Calculated properties

We ran rSCAN on TiGeSi2O8 [P3m1] (at 5 GPa) (remark: doubtful) and found that its mean electron mass is 5.24 electron masses.
When FeZrP [P6̄2m] is calculated with SevenNet-l3i5 (machine-learned potential), the elastic constant C44 is 105.5 GPa, the Poisson's ratio (Hill average) is 0.364, the longitudinal speed of sound in a polycrystal is 6.684 km/s, the transverse speed of sound in a polycrystal is 3.088 km/s and the elastic Debye temperature is 427.6 K.
When HfTiO4 [R-3m] (at 5 GPa) is calculated with GGA-PBEsol, the mean electron mass is 0.92 electron masses.
We ran PET-OMat-S (machine-learned potential) on LiC [Immm] and found that its energy of formation is -0.06 eV per atom. As measured, LiC (Immm) has a formation enthalpy of -14.2 kcal/mol for Li2C2 (orthorhombic).
We ran GGA-PBE on BO₂N [Pmm2] and found that its density is 2.477 g/cm³, its mean distance to the nearest neighbour is 1.440 Å, its lattice constant a is 2.342 Å, its lattice constant b is 2.782 Å, its lattice constant c is 5.845 Å and its mean distance from the O site to its 4 nearest neighbours is 1.891 Å.
We ran PET-MAD-S 1.6 (machine-learned potential) on HfAlN₂F [P6̄m2] and found that its lowest optical phonon at the zone centre (negative if imaginary) is 156.7 cm⁻¹.
We ran vdW-DF-cx on Sn₂CaBaO₆ [P4/mmm] (at the lattice parameters of BaCaTi₂O₆) and found that its theoretical band gap is 2.70 eV.
We ran WC on rutile-type rhodium dioxide and found that its theoretical band gap is 0.00 eV.
When MgAg [R3̄m] is calculated with AM05, the density of states within about 0.2 eV of the Fermi level is 0.307 states/eV per atom, the Drude plasma energy (mean over directions) is 8.346 eV, the Drude plasma energy (in the basal plane) is 8.120 eV, the Drude plasma energy (along c) is 8.780 eV, the resistivity times mean free path, ρλ (mean over directions) is 9.161 10⁻¹⁶ Ω m² and the resistivity times mean free path, ρλ (in the basal plane) is 9.228 10⁻¹⁶ Ω m².
We ran PET-OMat-S (machine-learned potential) on Zn₇CdS₆Te₂ [P3m1] and found that its energy of formation is -0.65 eV per atom.
When Sn₄Se₃S [Pm3̄m] is calculated with optB88-vdW, the volume is 28.0 Å³ per atom.
We ran LDA on an ultrathin sheet of SbVN₂Cl₂ (biaxial in-plane strain ε = -0.8%) and found that its theoretical band gap is 0.00 eV.
When ZnCdCs₂O₃ [Pc] (+1% (100) biaxial strain) is calculated with GGA-PBEsol, the volume is 18.6 Å³ per atom.
When GaAgOS [R3m] is calculated with BLYP, the energy of formation is -0.58 eV per atom.
We ran r²SCAN on ZnKP [P6₃/mmc] (-1% (0001) biaxial strain) (remark: without LO-TO splitting) and found that its top optical phonon is 349 cm⁻¹.
We ran GGA-PBEsol on LiBaAs [P-6m2] (remark: without LO-TO splitting) and found that its top optical phonon is 358 cm⁻¹.
When PtKCsF₆ [F4̄3m] is calculated with GGA-PBEsol, the bulk modulus is 17 GPa.
When NaAu3Se2 [P-3m1] is calculated with revPBE, the mean electron mass is 0.24 electron masses.
We ran LDA on MgHg7O8 [P3m1] (remark: doubtful: it includes the strain energy of another functional's geometry) and found that its energy of formation is -0.66 eV per atom.
We ran GGA-PBE on Ni₃Pd₂RuFe₂ [Pmm2] (+1.5% (010) biaxial strain) and found that its density of states within about 0.2 eV of the Fermi level is 1.079 states/eV per atom, its spin polarisation near the Fermi level is -16.30 %, its largest spin moment on one atom is 3.074 μB, its energy relative to the unstrained cell is 4.046 meV/atom and its mean in-plane stress, positive in tension is 3.489 GPa.
When InAlSc₂Y₂Sb₆ [P2/m] is calculated with MACE-MPA-0 (machine-learned potential), the shear modulus (Hill average) is 26.86 GPa, the Young's modulus (Hill average) is 69.28 GPa, the Poisson's ratio (Hill average) is 0.290, the longitudinal speed of sound in a polycrystal is 3.978 km/s, the transverse speed of sound in a polycrystal is 2.165 km/s and the elastic Debye temperature is 238.1 K.
We ran GGA-PBEsol on L10 FePt [P4/mmm] (-3% (110) biaxial strain) (remark: not the ground state) and found that its lattice constant a is 2.708 Å, its lattice constant c is 3.541 Å, its density is 16.08 g/cm³, its mean distance to the nearest neighbour is 2.562 Å, its shortest distance from Fe to its first shell of neighbours is 2.562 Å and its longest distance from Fe to its first shell of neighbours is 2.708 Å. In the lab, unstrained FePt (P4/mmm) shows a = 2.722, c = 3.7 Å. In the lab, unstrained FePt (tetraferroplatinum, tetragonal, P4/mmm) shows a density of 15.16 g/cm³.
We ran r²SCAN on 2H-copper indium oxide [P6₃/mmc] and found that its elastic constant C33 is 349.7 GPa, its elastic constant C44 is 18.81 GPa, its Poisson's ratio (Hill average) is 0.371, its longitudinal speed of sound in a polycrystal is 5.502 km/s, its transverse speed of sound in a polycrystal is 2.490 km/s and its elastic Debye temperature is 349.6 K.
When GaIn₃As₄ [Cm] is calculated with LDA, the theoretical band gap is 0.00 eV. When GaIn3As4 (alloy, F-43m) is measured, the band gap is 0.57 eV (13 K, photoluminescence).